[PBEsol] B2 FeAl: density of states within about 0.2 eV of the Fermi level = 1.105 states/eV per atom, mean Fermi velocity = 3.157 10⁵ m/s, spin polarisation near the Fermi level = -72.44 %, largest spin moment on one atom = 0.707 μB; vs experiment: ordered moment = 0 μB (for Fe)